Calculated properties

## pyrochlore lanthanum zirconate
r2SCAN results
orientationally averaged coefficient of linear thermal expansion αL at 300 K from fully quasiharmonic r²SCAN calculations: 10.5 ppm/°C
fraction of the positive contribution to thermal expansion canceled by modes with negative Grüneisen parameters at 300 K (r2SCAN): 0.00 %
expt.: linear thermal expansion coefficient 9.1 10⁻⁶/K (pyrochlore, 293 to 1273 K, mean value)

## Ca3Pt4Al7 (Immm), (001) surface
r2SCAN results
r2SCAN molecular adsorption energy of N₂: -0.22 eV

## columbite-type zinc metavanadate
HSE06 results
computed energy gap: 3.5 eV
expt.: ZnV2O6 (C2/m): band gap 2.09 eV (powder, diffuse reflectance)

## Zn₂HgSe₃ (No. 9), thallium-for-zinc substitution (TlZn)
the study of a defect (r2SCAN+rVV10, against HSE06's band edges) results
ΔEf of the defect at midgap under optimal growth conditions for its formation: 0.29 eV
defect formation energy E_f (most stable site, EF at mid-gap, growth conditions favoring the defect): 0.29 eV